DFT results

DFT (PBE) predicts that monoclinic ordered InAs0.5Sb0.5 (space group Cc, #9) has a ΔEf of -0.15 eV atom⁻¹.

DFT (PBE) gives zinc-blende AlP (space group F-43m, #216) a directional harmonic mean hole mass ⟨1/mh*⟩⁻¹ of 0.348 m₀.

hybrid DFT (HSE06) gives BaCl2 (space group Pnma) (-1.5% biaxial strain in the (100) plane) a calculated direct band gap of 6.158 eV.

DFT (PBEsol) gives orthorhombic Ge5Si (space group Imm2, #44) a directional harmonic mean hole mass ⟨1/mh*⟩⁻¹ of 0.061 m₀.

DFT (PBE) gives Ruddlesden-Popper Sr2HfO4 (-2% [100] uniaxial strain) a lattice constant c of 12.90 Å, a density ρ of 6.468 g/cm³, a mean NN distance of 2.167 Å, a d_min(O–first shell) of 2.016 Å, a first-shell O bond distance (max.) of 2.112 Å and an average Poisson strain of 0.385 %.

DFT (PBEsol) gives monoclinic Ta5Pt3Si8 (space group Pm, #6) a ΔEf of -0.46 eV atom⁻¹.

MACE-MPA-0 (machine-learned potential) gives fcc Ag a Hill-averaged shear modulus GH of 26.23 GPa, an E_Hill of 71.15 GPa, an elastic constant C11 of 100.4 GPa, an elastic constant C12 of 73.51 GPa, an elastic constant C44 of 40.99 GPa and a ν (Hill average) of 0.356. Experiment gives Ag (Fm-3m) a shear modulus of 30.3 GPa (fcc), a Young's modulus of 83 GPa (bulk reference value), a C11 of 124 GPa (single crystal, 300 K), a C12 of 89.7 GPa (fcc, single crystal, 298 K), a C44 of 46 GPa (fcc, single crystal) and a Poisson's ratio of 0.37 (polycrystal, 295 K).

PBE0 predicts that trigonal ordered PbSe0.5Te0.5 (space group P3m1, #156) (in the Hg2SeTe lattice) has a calculated energy band gap of 0.00 eV. Measurements on unstrained PbSe0.5Te0.5 (alloy, Fm-3m) find a band gap of 0.3 eV (300 K, optical gap).

DFT (PBE) predicts that cubic perovskite PbSnO3 has a Hill-averaged shear modulus GH of 79.70 GPa, an E_Hill of 202.2 GPa, an elastic constant C11 of 260.1 GPa, an elastic constant C12 of 88.37 GPa, an elastic constant C44 of 75.84 GPa and a ν (Hill average) of 0.269.

GFN1-xTB (tight binding) predicts that trigonal Ge5Si7 (space group P3m1, #156) (+1% [1-100] uniaxial strain) has a cell volume per atom of 23.0 Å^3/atom.

PBE+D4 predicts that wurtzite AlAs (in the GaAs lattice) has a Hill-averaged shear modulus GH of 38.93 GPa, an E_Hill of 99.39 GPa, an elastic constant C11 of 131.9 GPa, an elastic constant C12 of 52.31 GPa and an elastic constant C13 of 36.64 GPa. Measurements on unstrained AlAs (F-43m) find a shear modulus of 42.4 GPa and a Young's modulus of 116 GPa.

vdW-DF2 gives rock-salt HfC (space group Fm-3m, #225) (under +1.12% shear between [001] and [110]) a lowest optical phonon frequency at Γ (imaginary shown as negative) of 379.0 1/cm.

DFT (PBEsol) gives orthorhombic Ta2O5 (space group Pmmn, #59) an energy relative to the Pmm2 phase of -29.71 meV/atom.

DFT (PBEsol) gives orthorhombic Hf2ZrNbN4 (space group Cmmm, #65) (-1.5% [001] uniaxial strain) a density of electronic states g(E) within roughly 0.2 eV on either side of the Fermi level of 0.351 states/eV per atom, an elastic strain energy of 2.953 meV/atom and a σ_uniaxial (tensile > 0) of -5.648 GPa.

rev-vdW-DF2 predicts that hexagonal Ga2PCl (space group P-6m2, #187) has a ΔEf of -0.32 eV atom⁻¹.

MS2 predicts that Sr2BiNbO6 (space group P4/mmm) (remark: doubtful: it includes the strain energy of another functional's geometry) has a ΔEf of -2.36 eV atom⁻¹.

DFT (PBEsol) gives rhombohedral ordered InP0.75As0.25 (space group R3m, #160) ((0001)-plane biaxial strain: -1%) a strain perpendicular to the (0001) plane of 0.617 %.

PET-OMat-S (machine-learned potential) predicts that σ-Ni2P2O7 ((001)-plane biaxial strain: +2%) (remark: not the ground state) has an elastic strain energy of 4.712 meV/atom and an average of the two in-plane principal stresses (tension taken as positive) of 3.308 GPa.

MEAM (force field) predicts that 2H-SiC (hexagonal wurtzite as starting point) has an elastic constant C44 of 104.0 GPa, a ν (Hill average) of 0.238, a Vickers hardness predicted by an empirical model of 21.96 GPa, a polycrystalline longitudinal sound velocity of 11.47 km s⁻¹, a S-wave velocity of the polycrystalline material of 6.724 km s⁻¹ and a ΘD (elastic) of 1019 K. In the lab, SiC (3C, F-43m) shows a Debye temperature of 1200 K. In the lab, SiC (alpha, P63mc) shows a Knoop hardness of 24.32 GPa (abrasive grade, about 98% SiC). In the lab, SiC (phase not stated) shows a Poisson's ratio of 0.19 (298 K), a longitudinal speed of sound of 11.7 km/s (ceramic, armour-grade tile, density 3.155 g/cm3, ultrasonic) and a transverse speed of sound of 7.49 km/s.

GW (G0W0 from PBE) predicts that rock-salt MgO (under 20 GPa pressure) has a calculated energy band gap of 8.42 eV. Measurements on MgO (rock-salt, Fm-3m) at ambient pressure find a band gap of 7.8 eV (approximate).

MACE-MPA-0 (machine-learned potential) gives tetragonal MnFePt6 (space group I4/mmm, #139) a B0 of 244 GPa.

GW (G0W0 from PBE) gives orthorhombic HfZrTi2O8 (space group Pmm2, #25) (under +4.5% shear between [001] and [010]) a calculated energy band gap of 3.74 eV.

DFT (PBEsol) gives ZrCo6Si6 (space group P6/mmm) a ΔEf of -0.68 eV atom⁻¹.

PBE+SOC predicts that Rh (space group P63/mmc) has a density of electronic states g(E) within roughly 0.2 eV on either side of the Fermi level of 1.448 states/eV per atom.

PET-OMat-S (machine-learned potential) predicts that CoPt4Ni3Si8 (space group Pm) has a B0 of 171 GPa.

PBE+U predicts that monoclinic Sr3CaMn4O12 (space group C2, #5) has a cell volume per atom of 11.5 Å^3/atom.

rev-vdW-DF2 predicts that orthorhombic Sc3AlB2N6 (space group Amm2, #38) has a density ρ of 3.228 g/cm³, a mean NN distance of 1.711 Å, a lattice constant a of 5.378 Å, a b-axis lattice constant of 2.897 Å, a lattice constant c of 17.66 Å and a mean distance between the scandium site and the 3 closest atoms of 2.026 Å.

GW (G0W0 from PBE) predicts that Al2O3 (space group R3m) (+0.75% biaxial strain in the (0001) plane) has a calculated direct band gap of 6.521 eV. Experimentally, unstrained Al2O3 (hR10, R-3c) has a band gap of 8.7 eV (ceramic, >99% purity).

DFT (PBEsol) predicts that tetragonal NaAs (space group P4/mmm, #123) has a B0 of 47 GPa.

MACE-MPA-0 (machine-learned potential) gives L12 ScPt3 a cell volume per atom of 16.3 Å^3/atom. Experimentally, it has a volume of 15.45 Å³/atom (diffraction).

PET-OMat-S (machine-learned potential) gives trigonal FeCo8Ni (space group P3m1, #156) a lowest optical phonon frequency at Γ (imaginary shown as negative) of 45.52 1/cm.

rev-vdW-DF2 predicts that orthorhombic BN (space group Fmm2, #42) (-3% [010] uniaxial strain) has a lattice constant a of 2.515 Å, a b-axis lattice constant of 6.399 Å, a lattice constant c of 4.346 Å, a density ρ of 2.357 g/cm³, a mean NN distance of 1.450 Å and a d_min(N–first shell) of 1.450 Å. When unstrained BN (zincblende, F-43m) is measured, the density is 3.45 g/cm³ (experimental, not X-ray).